| crystal | symmetry | experiment | method | result |
|---|---|---|---|---|
| tetragonal SiS2 | I-42d | - | r2SCAN meta-GGA | highest mode slope 7.5 cm-1/GPa; highest mode Gruneisen parameter 0.39; least Gruneisen parameter of modes from 50 cm-1 -0.08; bulk modulus 29 GPa |
| cubic MnCoRhGe | F-43m | - | r2SCAN meta-GGA | highest mode slope 2.5 cm-1/GPa; highest mode Gruneisen parameter 1.88; least Gruneisen parameter of modes from 50 cm-1 1.88; bulk modulus 197 GPa |
| orthorhombic TaRhGe | Pnma | - | r2SCAN meta-GGA | highest mode slope 2.4 cm-1/GPa; highest mode Gruneisen parameter 1.97; least Gruneisen parameter of modes from 50 cm-1 1.66; bulk modulus 235 GPa |
| monoclinic copper oxyselenite | - | Cu2O(SeO3) (cubic, P213): bulk modulus 74.8 GPa (quoted from earlier high-pressure experiment) | r2SCAN meta-GGA | highest mode slope 0.9 cm-1/GPa; highest mode Gruneisen parameter 0.07; least Gruneisen parameter of modes from 50 cm-1 -0.3; bulk modulus 58 GPa |
| orthorhombic Sr3AlAs3 | Cmce | - | r2SCAN+rVV10 | highest mode slope 6.2 cm-1/GPa; highest mode Gruneisen parameter 0.84; least Gruneisen parameter of modes from 50 cm-1 -0.7; bulk modulus 48 GPa |
| rhombohedral Y4Rh9Si5 | R-3m | - | r2SCAN meta-GGA | highest mode slope 4.0 cm-1/GPa; highest mode Gruneisen parameter 1.51; least Gruneisen parameter of modes from 50 cm-1 0.1; bulk modulus 175 GPa |
| B20 NiSi | P213 | bulk modulus 161 GPa (powder, diamond anvil cell XRD at room temperature) | r2SCAN meta-GGA | highest mode slope 3.7 cm-1/GPa; highest mode Gruneisen parameter 1.95; least Gruneisen parameter of modes from 50 cm-1 1.7; bulk modulus 203 GPa |
| tetragonal CuAl2AsSe2 | I-4m2 | - | r2SCAN meta-GGA | highest mode slope 5.1 cm-1/GPa; highest mode Gruneisen parameter 0.91; least Gruneisen parameter of modes from 50 cm-1 -0.9; bulk modulus 73 GPa |
| Ag2CuAsS4 | I-4 | - | r2SCAN meta-GGA | highest mode slope 7.5 cm-1/GPa; highest mode Gruneisen parameter 1.39; least Gruneisen parameter of modes from 50 cm-1 0.7; bulk modulus 65 GPa |
| Pt5AgP | P4/mmm | - | r2SCAN meta-GGA | highest mode slope 3.6 cm-1/GPa; highest mode Gruneisen parameter 2.48; least Gruneisen parameter of modes from 50 cm-1 2.2; bulk modulus 221 GPa |
| monoclinic Sb2Te5 | C2/m | - | r2SCAN+rVV10 | highest mode slope -5.5 cm-1/GPa; highest mode Gruneisen parameter -0.17; least Gruneisen parameter of modes from 50 cm-1 -1.0; bulk modulus 5.7 GPa |
| 3R-molybdenum diselenide | R3m | MoSe2 (P63/mmc): bulk modulus 45.7 GPa | r2SCAN+rVV10 | highest mode slope 1.5 cm-1/GPa; highest mode Gruneisen parameter 0.16; least Gruneisen parameter of modes from 50 cm-1 0.16; bulk modulus 37 GPa |
| cubic Dy3Ni6Ga2 | Im-3m | - | r2SCAN meta-GGA | highest mode slope 3.9 cm-1/GPa; highest mode Gruneisen parameter 1.65; least Gruneisen parameter of modes from 50 cm-1 0.7; bulk modulus 112 GPa |
| tetragonal ordered LiTa0.5Nb0.5O3 | P4mm | - | r2SCAN meta-GGA | highest mode slope 7.9 cm-1/GPa; highest mode Gruneisen parameter 1.12; bulk modulus 130 GPa |
| monoclinic ordered GeSe0.25S0.75 | Pm | - | r2SCAN+rVV10 | highest mode slope 6.5 cm-1/GPa; highest mode Gruneisen parameter 0.42; least Gruneisen parameter of modes from 50 cm-1 0.08; bulk modulus 21 GPa |
| orthorhombic Mg2(BO3)F | Pnma | - | r2SCAN meta-GGA | highest mode slope 6.0 cm-1/GPa; highest mode Gruneisen parameter 0.55; least Gruneisen parameter of modes from 50 cm-1 -1.4; bulk modulus 130 GPa |
| hexagonal MnPdGe | P-62m | - | r2SCAN meta-GGA | highest mode slope 3.5 cm-1/GPa; highest mode Gruneisen parameter 1.65; bulk modulus 115 GPa |
| orthorhombic CaPtSn | Pnma | - | r2SCAN meta-GGA | highest mode slope 4.2 cm-1/GPa; highest mode Gruneisen parameter 1.74; least Gruneisen parameter of modes from 50 cm-1 0.8; bulk modulus 87 GPa |
| Ag2MgGeS4 | Pmn21 | - | r2SCAN meta-GGA | highest mode slope 7.2 cm-1/GPa; highest mode Gruneisen parameter 1.07; least Gruneisen parameter of modes from 50 cm-1 -1.1; bulk modulus 58 GPa |
| lautite (CuAsS) | - | - | r2SCAN meta-GGA | highest mode slope 5.7 cm-1/GPa; highest mode Gruneisen parameter 1.17; least Gruneisen parameter of modes from 50 cm-1 -1.3; bulk modulus 76 GPa |
| Gd2Si2O7 | P21/c | - | r2SCAN meta-GGA | highest mode slope 5.0 cm-1/GPa; highest mode Gruneisen parameter 0.53; least Gruneisen parameter of modes from 50 cm-1 -0.3; bulk modulus 109 GPa |
| Cs2CuBr4 | Pnma | - | r2SCAN+rVV10 | highest mode slope 7.7 cm-1/GPa; highest mode Gruneisen parameter 0.49; least Gruneisen parameter of modes from 50 cm-1 0.2; bulk modulus 15 GPa |
| ceria (cerium dioxide) | Fm-3m | bulk modulus 230 GPa (fluorite) | r2SCAN meta-GGA | highest mode slope 3.5 cm-1/GPa; highest mode Gruneisen parameter 1.52; least Gruneisen parameter of modes from 50 cm-1 1.52; bulk modulus 192 GPa |
| monoclinic Cu2HgGeSeS3 | Cm | - | r2SCAN meta-GGA | highest mode slope 7.9 cm-1/GPa; highest mode Gruneisen parameter 1.59; least Gruneisen parameter of modes from 50 cm-1 0.6; bulk modulus 73 GPa |